Calculated properties

formula & symmetry & system & method & remark & result & experimental value \\
\hline
Hf₂ZrTiO₈ & Pmm2 & (001) biaxial strain, ε = +1% & DFT (PBEsol) & - & mean atomic volume 19.5 Å³ per atom & - \\
Cu₂CdSiSe₄ & I4̄ & uniaxial strain ∥ [001]: +1.5% & DFT (PBEsol) & - & directional harmonic mean hole mass ⟨1/m_h*⟩⁻¹ 0.154 m₀; ΔE vs. the undeformed cell 0.639 meV per atom; axial stress under uniaxial loading (tensile positive) 0.654 GPa & - \\
4H-Ge & - & (0001) biaxial strain, ε = +1% & BLYP & - & mean atomic volume 26.2 Å³ per atom & unstrained Ge (Fd-3m): volume = 22.63 Å³/atom (diffraction) \\
15R-SiC & - & ε_biax = +2.4% in the (0001) plane, all other strains zero & GFN1-xTB (tight binding) & - & directional harmonic mean hole mass ⟨1/m_h*⟩⁻¹ 0.765 m₀; ΔE vs. the undeformed cell 20.14 meV per atom; average of the two in-plane principal stresses (tension taken as positive) 11.31 GPa & unstrained SiC (α, P63mc): hole mass = 1 m_e (weighted average) \\
trigonal Ge₂Sb₂Te₅ & - & (0001) biaxial strain, ε = -2% & LDA (VWN) & doubtful: the gap is so narrow that the bands may be crossed or inverted & calculated E_g (direct) 0.344 eV & unstrained Ge2Sb2Te5 (hexagonal, P-3m1): optical gap = 0.5 eV \\
CsRbTeI6 & F-43m & +4.5% uniaxial strain along [001] & DFT (PBEsol) & - & m_e* 0.24 m₀ & - \\
Cs₃AgO & P6₃/mmc & (101̄0) biaxial strain, ε = -1% & DFT (PBEsol) & without LO-TO splitting & highest optical phonon frequency at Γ 320 cm^-1 & - \\
InGa₂N₂Bi & P3m1 & - & PET-OMAD-S (machine-learned potential) & - & lowest ω_opt(Γ) (< 0 if imaginary) 22.87 cm^-1 & - \\
MoSn₂S₆ & C2/m & - & r2SCAN+rVV10 & - & density of electronic states g(E) within roughly 0.2 eV on either side of the Fermi level 0.235 states/eV per atom; spin polarization P close to the Fermi level 36.55 %; highest spin moment of any atom 1.440 μ_B & - \\
NaI & Fm-3m & -4.5% uniaxial strain along [111], other dimensions held & MACE-MPA-0 (machine-learned potential) & - & ΔE vs. the undeformed cell 5.470 meV per atom; axial stress under uniaxial loading (tensile positive) -1.147 GPa & - \\
In₂AuP₃ & P3m1 & - & DFT (PBE) & - & density of electronic states g(E) within roughly 0.2 eV on either side of the Fermi level 0.495 states/eV per atom & - \\
delafossite AgTaN₂ & R3̄m & (112̄0) biaxial strain, ε = -0.5% & DFT (PBE) & doubtful & m_e* 0.34 m₀ & - \\
spinel MnIn₂O₄ & - & - & PBE+U & - & calculated bandgap 0.98 eV & - \\
B2 RuTa & Pm3̄m & - & SCAN & - & density of electronic states g(E) within roughly 0.2 eV on either side of the Fermi level 1.490 states/eV per atom; ⟨v_F⟩ 3.515 10⁵ m/s & - \\
ordered Ga₀.₅Al₀.₅ & Cm & - & DFT (PBEsol) & - & shortest Ga–neighbor distance in the first coordination shell 2.829 Å; d_max from Ga to its first coordination shell 3.012 Å & - \\
MnFePd₃Ni₃ & P4̄m2 & (001) biaxial strain, ε = -1% & DFT (PBEsol) & - & cell parameter a 3.642 Å; c-axis length 7.488 Å; crystallographic density D_x 10.13 g cm⁻³; mean NN distance 2.542 Å; shortest Mn–neighbor distance in the first coordination shell 2.575 Å; d_max from Mn to its first coordination shell 2.702 Å & - \\
Pt2NCl & P42 & +0.5% biaxial strain in the (001) plane & DFT (PBE) & - & density of electronic states g(E) within roughly 0.4 eV on either side of the Fermi level 0.616 states/eV per atom; ΔE vs. the undeformed cell 0.254 meV per atom; average of the two in-plane principal stresses (tension taken as positive) 0.530 GPa & - \\
MoO₂Se & P4/mmm & at 10 gigapascals & revPBE & doubtful & density of electronic states g(E) within roughly 0.2 eV on either side of the Fermi level 0.171 states/eV per atom; ⟨v_F⟩ 4.750 10⁵ m/s & - \\
graphite (C) & P6₃/mmc & (0001) biaxial strain, ε = +1% & rVV10 & - & mean atomic volume 9.1 Å³ per atom & unstrained C (P63/mmc): volume = 8.82 Å³/atom (diffraction) \\
Ba₈Sb₂AsP & Amm2 & - & AM05 & - & density of electronic states g(E) within roughly 0.4 eV on either side of the Fermi level 0.548 states/eV per atom & - \\
ordered In₀.₅Ga₀.₅N & P3m1 & - & DFT-LDA & - & mean atomic volume 13.2 Å³ per atom & - \\
Mo2SSe3 & P-3m1 & - & HSE06@PBE & - & calculated bandgap 1.02 eV & - \\
Sc3GaO6 & R3 & - & DFT (PBE) & - & crystallographic density D_x 4.366 g cm⁻³; mean NN distance 2.025 Å; cell parameter a 5.287 Å; c-axis length 14.16 Å; mean bond length between the Sc site and its 6 nearest neighbours 2.137 Å & - \\
ordered In₀.₅Al₀.₅Sb & P4̄m2 & - & DFT (PBEsol) & - & calculated E_g (direct) 0.486 eV & - \\